formula  space group  case  experiment  theory  result
ZrRu$_2$In intermetallic  Fm-3m  -  -  TM  ΔE$_f$ -0.42 eV per atom
La2CuGaAl6  P4mm  -  -  DFT (r2SCAN)  ΔE$_f$ -0.50 eV per atom
calcium lutetium aluminum oxide (CaLu$_2$AlO)  P4/mmm  -  -  hybrid DFT (HSE06)  lowest ω$_{opt}$(Γ) (< 0 if imaginary) 96.40 cm^-1
fluorite-type SrCl2  Fm-3m  -4.5% biaxial strain in the (001) plane  unstrained SrCl2 (Fm-3m): volume 28.30 Å³/atom (diffraction)  DFT (PBEsol)  mean atomic volume 25.9 Å^3/atom